Computed values

| crystal | symmetry | system | functional | remark | result | experiment |
|---|---|---|---|---|---|---|
| rhombohedral RuCo<sub>2</sub>Ni<sub>2</sub>Si<sub>10</sub> | R3m | under an applied pressure of 6 GPa | PBEsol | - | density of states within about 0.4 eV of the Fermi level 0.266 states/eV per atom | - |
| AsN2F5 | Immm | - | rev-vdW-DF2 | - | mean electron effective mass 1.49 electron masses | - |
| monoclinic MnNi<sub>2</sub> | P2<sub>1</sub>/m | -3% uniaxial deformation along [100] | PBEsol | - | net magnetic moment 0.00 μB per atom | - |
| Ga5N2P2Sb | I-4m2 | - | PET-OMat-S (machine-learned potential) | without LO-TO splitting | highest zone-center phonon frequency 463 cm⁻¹ | - |
| Ca2Ti2As2OCl2 | I4/mmm | - | PBEsol | - | net magnetic moment 0.00 μB per atom | - |
| cubic CsSbN<sub>2</sub> | Fd-3m | under an applied pressure of 4 GPa | HSE06 | - | theoretical smallest direct gap 1.959 eV | - |
| cubic Zr<sub>4</sub>BN<sub>3</sub> | Pm-3m | under an applied pressure of 6 GPa | r²SCAN | - | density of states within about 0.2 eV of the Fermi level 0.294 states/eV per atom | - |
| orthorhombic Sr<sub>2</sub>Bi<sub>2</sub>S<sub>7</sub> | Imma | - | r²SCAN | - | lattice constant b 10.89 Å; lattice constant c 10.35 Å; density 4.628 g/cm³; mean distance to the nearest neighbour 2.672 Å | - |
| triclinic C<sub>10</sub>H<sub>16</sub>N<sub>2</sub>S<sub>2</sub> | P-1 | under an applied pressure of 1 GPa | r2SCAN+D3(BJ) | - | volume 9.0 Å³ per atom | - |
| C20H24N4O10 | P-1 | - | PBEsol+D3(BJ) | doubtful | mean electron effective mass 5.17 electron masses | - |
| tetragonal MnCu<sub>3</sub>Zn<sub>4</sub> | P4/mmm | (100) in-plane biaxial strain of +1.5% | MS1 | - | density of states within about 0.2 eV of the Fermi level 0.328 states/eV per atom; spin polarisation near the Fermi level -21.00 %; largest spin moment on one atom 3.003 μB | - |
| hexagonal Ni<sub>3</sub>C (nickel carbide) | P6<sub>3</sub>22 | (10-10) in-plane biaxial strain of +2.25% | OFR2 | - | density of states within about 0.2 eV of the Fermi level 0.652 states/eV per atom | - |
| cubic RhCu<sub>7</sub> | Fm-3m | - | HSE06 | - | volume 12.2 Å³ per atom | - |
| monoclinic Al<sub>5</sub>N<sub>2</sub>Sb<sub>3</sub> | Cm | - | optPBE-vdW | doubtful: it includes the strain energy of another functional's geometry | formation energy -0.42 eV per atom | - |
| K4Au2PBi | Amm2 | +1% uniaxial strain along [100] | PET-OMAD-S (machine-learned potential) | - | volume 31.4 Å³ per atom | - |
| V3Nb3Ge2Si | P-62m | - | SevenNet-0 (machine-learned potential) | - | volume 15.2 Å³ per atom | - |
| La2Co2Pb | R-3m | - | HSE06 | - | density of states within about 0.2 eV of the Fermi level 0.625 states/eV per atom | - |
| ZnGa2Po4 | C2 | - | PBEsol | - | lattice constant a 8.628 Å; lattice constant b 12.14 Å; lattice constant c 6.106 Å; density 7.631 g/cm³; mean distance to the nearest neighbour 2.733 Å | - |
| B2 TiRu | Pm-3m | - | PBEsol+SOC | - | density of states within about 0.2 eV of the Fermi level 0.262 states/eV per atom | - |
| orthorhombic MnCoBi<sub>3</sub> | Cmmm | - | MACE-MPA-0 (machine-learned potential) | - | lowest optical phonon at the zone centre (negative if imaginary) 34.03 cm⁻¹ | - |
| L12 FePt<sub>3</sub> | Pm-3m | +1.6% (001) biaxial strain, out-of-plane dimension fixed | r²SCAN | not the ground state | net magnetic moment 1.27 μB per atom | unstrained FePt3 (disordered, Fm-3m): saturation moment per atom 1 μB (disordered by plastic deformation, 24.9 at.% Fe) |
| UPSe | P4/nmm | +0.8% uniaxial strain along [001] | rMS-RPBEl | - | net magnetic moment 0.73 μB per atom | unstrained UPSe (I4/mmm): saturation moment per atom 0.3433 μB (5 K, spontaneous moment from easy-axis magnetisation) |
| tetragonal Cu<sub>3</sub>CS<sub>4</sub> | I-42m | -1% uniaxial deformation along [001] | r2SCAN-L | doubtful: the average over energy may be far from the value at the Fermi level itself, and can even change the other way | density of states within about 0.2 eV of the Fermi level 0.649 states/eV per atom | - |
| monoclinic Cu<sub>2</sub>HgSiS<sub>3</sub>Se | Cm | - | PBEsol | - | formation energy -0.40 eV per atom | - |
| SnSTe | Pmna | - | OFR2 | doubtful: it includes the strain energy of another functional's geometry | energy relative to the Aem2 order -35.73 meV/atom | - |
| monoclinic Sr<sub>3</sub>WO<sub>6</sub> (tristrontium tungstate) | C2/m | - | r2SCAN0 | - | theoretical smallest direct gap 5.673 eV | - |
| trigonal Sn<sub>3</sub>S<sub>3</sub>Se<sub>2</sub>Te | P3m1 | - | M06-SX | doubtful: the average over energy may be far from the value at the Fermi level itself, and can even change the other way | density of states within about 0.2 eV of the Fermi level 0.080 states/eV per atom | - |
| trigonal CaPAsO<sub>6</sub> | P312 | fixed CaSbAsO<sub>6</sub> cell | revTPSS | doubtful | hole mass (harmonic mean over directions) 4.389 m_e | - |
| monoclinic CoPtAl<sub>2</sub> | P2<sub>1</sub> | +0.75% uniaxial deformation along [100] | HSE06 | doubtful | energy relative to the unstrained cell 0.575 meV/atom; uniaxial stress, positive in tension 1.808 GPa | - |
| trigonal Co<sub>2</sub>Pt<sub>7</sub> | P-31m | - | SCAN+rVV10 | doubtful: it includes the strain energy of another functional's geometry | formation energy -0.18 eV per atom | - |
| Mg6SnSSe6 | R3m | - | SevenNet-0 (machine-learned potential) | - | shear modulus (Hill average) 29.84 GPa; Young's modulus (Hill average) 77.12 GPa; elastic constant C11 98.37 GPa; elastic constant C12 43.15 GPa; elastic constant C13 40.85 GPa; elastic constant C33 110.9 GPa | - |
| SiSb4Te7 | P-3m1 | -1.2% biaxial strain in the (0001) plane | HSE06 | - | theoretical smallest direct gap 0.514 eV | - |